First-principles data

According to r2SCAN, sodium bismuth titanate (NaBiTi2O6) in R3, rhombohedral (-0.8% uniaxial strain along [0001]) has an energy relative to the unstrained cell of 0.395 meV/atom and a uniaxial stress, positive in tension of -1.357 GPa.
According to SevenNet-0+D3(BJ) (machine-learned potential), MgZn2O3 in P63mc has a formation energy of -1.90 eV per atom.
According to PET-OMat-S (machine-learned potential), Zn2SSe in P-4m2, tetragonal (+0.75% biaxial strain in the (110) plane) has a volume of 22.0 Å³ per atom.
According to GFN1-xTB (tight binding), molybdenum sulfide selenide (MoSeS) in P-6m2, hexagonal (+0.75% biaxial strain in the (0001) plane) (remark: doubtful: it relaxed to a cell whose proportions differ from the given one's by over 8%) has a hole mass (harmonic mean over directions) of 1.161 m_e, an energy relative to the unstrained cell of 1.128 meV/atom and a mean in-plane stress, positive in tension of 1.242 GPa.
According to PBE+D3(BJ), VPtTe4 in P2/m, monoclinic has a density of states within about 0.2 eV of the Fermi level of 0.586 states/eV per atom, a spin polarisation near the Fermi level of 45.44 % and a largest spin moment on one atom of 1.612 μB.
At the HSE06 level, WMoSeTe3 in P3m1, trigonal shows a calculated smallest direct gap of 1.107 eV.
At the HSE06@PBE level, LaLuNb2O8 in C2, monoclinic shows a calculated band gap of 5.54 eV.
According to PBEsol, alpha-quartz-type carbon dioxide (at 10 GPa) (remark: without LO-TO splitting) has a highest zone-center phonon of 1218 cm⁻¹. Experimentally, CO2 (alpha-CO2 (cubic), Pa-3) has a highest zone-centre phonon of 2344 cm⁻¹ (film, 65 K, infrared transmission spectroscopy).
According to r2SCAN, Mo6PtSi in Pm-3, cubic has a calculated band gap of 0.00 eV.
According to rev-vdW-DF2, Ge2Si in I-4m2, tetragonal has a volume of 22.7 Å³ per atom.
According to PBEsol, Si3Ge2Sn in Imm2, orthorhombic (+2.4% biaxial strain in the (001) plane, other dimensions held) has an energy relative to the unstrained cell of 13.02 meV/atom and a mean in-plane stress, positive in tension of 3.669 GPa.
At the PBE+D3(BJ) level, GaAl2B3N6 in Cm, monoclinic (+1.5% uniaxial strain along [010]) shows an energy relative to the unstrained cell of 3.451 meV/atom and a uniaxial stress, positive in tension of 8.437 GPa.
According to rev-vdW-DF2, GeGa2Te4 in R-3m has a volume of 27.0 Å³ per atom.
At the SevenNet-l3i5 (machine-learned potential) level, β-LiAl in Fd-3m (-0.75% biaxial strain in the (001) plane) shows an energy relative to the unstrained cell of 0.308 meV/atom and a mean in-plane stress, positive in tension of -0.411 GPa.
At the PET-OMAD-S (machine-learned potential) level, CsCdSb in P4/nmm (remark: without LO-TO splitting) shows a highest zone-center phonon of 135 cm⁻¹.
At the LDA level, BaMg14Ga in Amm2, orthorhombic (-1% biaxial strain in the (010) plane) shows a longest distance from Mg to its first shell of neighbours of 3.417 Å and a strain normal to the (010) plane of 0.790 %.
At the rev-vdW-DF2 level, MnO2 in Pnnm shows a volume of 9.2 Å³ per atom. As measured, MnO2 (P42/mnm) has a volume of 9.25 Å³/atom (diffraction).
At the SevenNet-0 (machine-learned potential) level, LuScSi2O7 in C2/c (C2 order with 33% unlike pairs) (remark: doubtful: a label or description may not fit the structure that was computed) shows an energy relative to the C2 order with 100% unlike pairs of 5.366 meV/atom.
At the PBE+D3 level, In2Ga3AlN6 in Pm, monoclinic (+1.5% biaxial strain in the (001) plane, other dimensions held) shows a calculated smallest direct gap of 0.492 eV.
At the r2SCAN level, Ni8GeSi7 in Cm (+0.8% biaxial strain in the (001) plane) (remark: doubtful) shows an energy relative to the unstrained cell of 1.399 meV/atom.
According to PBEsol, InGa2As3 in P6_3mc, hexagonal has a formation energy of -0.24 eV per atom.
At the PBE level, face-centered cubic lithium (+3% biaxial strain in the (111) plane) shows a density of states within about 0.2 eV of the Fermi level of 0.484 states/eV per atom, a mean Fermi velocity of 8.389 10⁵ m/s, an energy relative to the unstrained cell of 3.997 meV/atom and a mean in-plane stress, positive in tension of 0.890 GPa.
According to rSCAN, In2PAs in P-4m2, tetragonal (at 2 GPa) has a calculated smallest direct gap of 0.666 eV.
At the PBE level, a two-dimensional (2D) nanosheet of WSTe (+1% biaxial strain in its plane) (remark: doubtful) shows an ionization energy of 4.24 eV.
At the PBE level, rock-salt cesium chloride (-0.5% uniaxial strain along [111]) shows a volume of 44.5 Å³ per atom. Measurements on unstrained CsCl (Fm-3m) find a volume of 43.24 Å³/atom (diffraction).
At the PBE+D3(BJ) level, bismuth diselenide (BiSe2) in C2/m, monoclinic shows a calculated band gap of 0.58 eV.
According to MACE-MPA-0 (machine-learned potential), Al2RuFeO6 in R3, rhombohedral has a bulk modulus of 180 GPa.
According to PET-OMat-S (machine-learned potential), YGaAlN3 in P3m1, trigonal has a volume of 13.5 Å³ per atom.
According to PBEsol, InGaNSb in P3m1, trigonal (-3% biaxial strain in the (0001) plane) has a density of states within about 0.2 eV of the Fermi level of 0.280 states/eV per atom and a mean in-plane stress, positive in tension of -3.371 GPa.
According to SCAN, YAlN2 in P3m1, trigonal has a calculated smallest direct gap of 2.887 eV.
At the GFN1-xTB (tight binding) level, nevskite (BiSe) in P-3m1 shows a shear modulus (Hill average) of 19.91 GPa, a Young's modulus (Hill average) of 53.87 GPa, an elastic constant C11 of 96.67 GPa, an elastic constant C12 of 46.48 GPa, an elastic constant C13 of 50.48 GPa and an elastic constant C33 of 68.82 GPa.
According to PBEsol, In3As2Sb in P3m1, trigonal (remark: doubtful: the k-mesh, or the interpolation on it, may be too coarse) has a shear modulus (Hill average) of 20.94 GPa, a Young's modulus (Hill average) of 55.15 GPa, an elastic constant C11 of 79.78 GPa, an elastic constant C12 of 40.71 GPa, a Poisson's ratio (Hill average) of 0.317 and a Vickers hardness (empirical estimate) of 3.162 GPa.